Simulation summary

crystal & space group & theory & remark & result & experimental value \\
\hline
Te₂O₅ & No. 4 & the Bethe-Salpeter equation (on r²SCAN's bands, from G0W0's gap) & - & calculated first bright exciton energy (based on the G0W0 gap) 3.73 eV & - \\
Ni₄V₂O₉ & No. 165 & r²SCAN+U & - & formation energy per atom -1.74 eV atom⁻¹ & - \\
K₃AuGe₄ & No. 59 & r2SCAN & - & shear modulus 10 GPa; E-modulus 27 GPa & - \\
CsNaTiO3 & Cmcm & HSE06 & - & magnetic moment per atom 0.00 Bohr magnetons per atom & - \\
T′-Sm₂CuO₄ & - & r2SCAN & 4f moments left out & highest magnetic moment on any atom 0.48 μB; saturation magnetic polarisation J_s 0.00 T; energy by which FM order is favored over the best competing order -46 meV per magnetic atom & ordered moment = 0.37 μB (layered cuprate, for Sm) \\
MgGe(BO₃)₂ & No. 148 & r2SCAN & - & formation energy per atom -2.48 eV atom⁻¹ & - \\
Hg₃BeS₄ & No. 121 & rev-vdW-DF2 & - & density ρ 6.81 g/cm³; E_compound − E_competing phases 51 meV per atom & - \\
AlSe & No. 187 & G0W0 with spin-orbit coupling & - & calculated band gap 2.49 eV & - \\
TlScSe₂ & No. 166 & G0W0 from r²SCAN (with r²SCAN's spin-orbit coupling added) & - & calculated direct bandgap E_g,dir (G0W0 with SOC) 2.32 eV; smallest vertical gap minus band gap by single-shot GW including spin-orbit effects 1.04 eV & - \\
CdSnP₂ chalcopyrite & - & HSE06 & - & min[E_CB2(k) − E_CB1(k)] for k near the CBM (HSE06, up to 5 eV) 0.93 eV & - \\
Ta₃Se & No. 129 & phonons alone in r²SCAN, at 300 K & - & electron MFP at 300 K from r²SCAN 5.0 nm & - \\
Sr₂Cu₂ZrS₅ & No. 12 & phonons at Γ and the response to a field (r²SCAN) & - & static permittivity entered in the AMSET transport calculation 25.5; effective polar phonon energy 27 meV & - \\